natalyite (NaVSi2O6): theory against experiment

Volume
- calculated, r2SCAN0: 10.52 Å³/atom
- calculated, rev-vdW-DF2: 10.75 Å³/atom
- calculated, r²SCAN: 10.67 Å³/atom
- calculated, vdW-DF-cx: 10.68 Å³/atom
- calculated, PBEsol: 10.63 Å³/atom
- calculated, LDA: 10.26 Å³/atom
- calculated, PBE0: 10.71 Å³/atom
- calculated, optB88-vdW: 10.79 Å³/atom
- calculated, r2SCAN+D3: 10.53 Å³/atom
- calculated, PBEsol, at 300 K with vibrations, on the crystal relaxed again in that: 10.76 Å³/atom
- calculated, optB86b-vdW: 10.72 Å³/atom
- calculated, HSE06: 10.72 Å³/atom
- calculated, r2SCAN+U, at 300 K with vibrations: 10.81 Å³/atom
- calculated, PBE: 11.02 Å³/atom
- experiment: 10.67 Å³/atom (diffraction)
- experiment: 10.67 Å³/atom (296 K, diffraction)
- experiment: 10.70 Å³/atom (diffraction)

Bulk modulus
- calculated, r2SCANh: 129 GPa
- calculated, BLYP: 110 GPa
- calculated, r²SCAN: 125 GPa
- calculated, PBE+U: 113 GPa
- calculated, vdW-DF2: 110 GPa
- calculated, HSE06: 121 GPa
- calculated, PBE+D3: 114 GPa
- calculated, PBE0: 121 GPa
- calculated, PBE: 111 GPa
- calculated, r2SCAN+D3: 126 GPa
- calculated, SCAN: 127 GPa
- calculated, r2SCAN+D4: 126 GPa
- calculated, r2SCAN+rVV10: 126 GPa
- calculated, BEEF-vdW: 110 GPa
- experiment: 114.7 GPa (single crystal, single-crystal XRD in diamond-anvil cell to 11 GPa)

Highest zone-center phonon (calculated without LO-TO splitting)
- calculated, r2SCAN+U: 1045 cm⁻¹
- experiment: 1042 cm⁻¹ (powder, 295 K, Raman scattering)

Néel temperature
- calculated, r2SCAN+U: 12 K
- experiment: 19 K